Q: What does r²SCAN+D3(BJ) give for N in P-1 (at 2 GPa) (remark: doubtful)?
A: The mean atomic volume is 15.9 Å^3/atom.

Q: What does HSE give for Rh4Ga3Ge in P4/mmm?
A: The mean atomic volume is 13.6 Å^3/atom.

Task: estimate the vdW-DF-C09 result for Ti5Ir3 in P4/mmm.
Answer: mean atomic volume 14.9 Å^3/atom

Q: What does B3LYP give for beta-PbO2 in P42/mnm?
A: The mean atomic volume is 14.4 Å^3/atom.
When it is measured, the volume is 13.87 Å³/atom (diffraction).

Task: estimate the HSE result for MgLuCu3Ag in R3m.
Answer: mean atomic volume 16.7 Å^3/atom

Q: What does HSE give for zinc-blende GaN in F-43m?
A: The mean atomic volume is 11.4 Å^3/atom.
Experimentally, GaN (P63mc) has a volume of 11.52 Å³/atom (diffraction).

Q: What does PET-OMAD-S (machine-learned potential) give for RbHSe in P21/m?
A: The mean atomic volume is 28.1 Å^3/atom.

Q: What does r²SCAN+SOC give for Na3SbSe4 (sodium selenoantimonate) in I-42m?
A: The mean atomic volume is 32.8 Å^3/atom.
Measurements on Na3SbSe4 (I-43m) find a volume of 26.38 Å³/atom (diffraction).